* tetragonal TiSnO$_{3}$: r2SCAN, at 0 K, by one route P$_{sp}$ 148.5 μC cm⁻²
* Ni$_{2}$GaO$_{4}$(311) slab [Fd-3m, #227]: DFT-r2SCAN γ$_{surf}$ 1.51 J/m^2
* Ba$_{2}$ZnTaO$_{6}$ [Fm-3m, #225]: r2SCAN+rVV10 ρ$_{calc}$ 7.63 g cm⁻³, decomposition energy (negative if stable) 77 meV atom⁻¹, crystal binding energy relative to isolated atoms 5.96 eV atom⁻¹, DOS(E$_{F}$) 0.48 per eV per atom
* LiBeP [P6$_{3}$mc, #186]: HSE06+D3 calculated min. direct gap 2.36 eV, ρ$_{calc}$ 2.34 g cm⁻³, decomposition energy (negative if stable) 9 meV atom⁻¹ [measured: LiBeP (anti-PbFCl type, P4/nmm): density 1.98 g/cm³]
* Sc$_{3}$AsSe [R3m, #160]: r2SCAN, from the Fermi surface mean plasma energy ħω_p 2.40 eV
* Ba$_{2}$PbBiO$_{6}$ [R-3, #148]: r2SCAN+rVV10 net spin moment 0.00 Bohr magnetons per atom
* LiTaSe$_{2}$ [R-3m, #166], temperature: 300, bands: hse06, carriers: holes, doping: 19: phonons at Γ and the response to a field (r2SCAN) DC dielectric constant specified in the AMSET settings 16.1, effective polar-optical-phonon (POP) energy 40 meV
* HfAs$_{2}$Se$_{2}$ [R-3m, #166]: r2SCAN+rVV10 net spin moment 0.00 Bohr magnetons per atom
* Bi$_{2}$OSe$_{2}$ [P4/nmm, #129], temperature: 600, bands: hse06, carriers: electrons, doping: 19: r2SCAN's bands fitted to HSE06's (with spin-orbit coupling) HSE06+SOC band gap of the bands used 0.48 eV
* Ti4Ge2N7 [R3m]: DFT-r2SCAN second-highest principal plasma energy divided by the highest 1, fraction of incident solar radiation absorbed by a flat surface 64 %, daylight transmittance at a film thickness of 200 nm 0.00 %, Q$_{LSP}$ (−ε′/ε″) at 555 nm 0.00, reflectance at 555 nm 36 %, reflectance difference between polarizations at 555 nm 4 points
* GeO$_{2}$ [Pbcn, #60]: DFT-HSE06 cell volume per atom 9.2 Å³ per atom [measured: GeO2 (P42/mnm): volume 9.26 Å³/atom (diffraction)]
* Sm11Rh4Hg9 [Cmmm], (100) surface: DFT-r2SCAN electron work function 2.83 eV
* Cs5SnP3 [P21/c]: DFT-r2SCAN ρ$_{calc}$ 4.24 g cm⁻³, decomposition energy (negative if stable) 25 meV atom⁻¹, crystal binding energy relative to isolated atoms 2.33 eV atom⁻¹
* Ti2TaSb [Ama2]: r2SCAN+rVV10 ρ$_{calc}$ 9.31 g cm⁻³, decomposition energy (negative if stable) 78 meV atom⁻¹, crystal binding energy relative to isolated atoms 5.59 eV atom⁻¹, DOS(E$_{F}$) 0.87 per eV per atom
* Li$_{3}$Ti$_{2}$O$_{5}$ [Immm, #71]: r2SCAN+U, harmonic lowest ω$_{opt}$(Γ) (r2SCAN+U, < 0 if imaginary) 128 cm-1, r2SCAN+U maximum zone-center phonon frequency without the nonanalytic correction 674 cm-1, minimum phonon frequency over cell-doubling q-points calculated with r2SCAN+U (negative values indicate imaginary modes) -1626 cm-1, wavenumber of the largest imaginary mode at the r²SCAN+U level (written as negative, 0 if absent) -1922 cm-1, highest lattice vibrational frequency from r2SCAN with a Hubbard U correction 1025 cm-1
* Y$_{2}$Hg$_{9}$Ge$_{4}$F$_{24}$(01-4) slab [P-1, #2]: r2SCAN+D4 (remark: perhaps lowered by a distortion) γ$_{surf}$ 0.33 J/m^2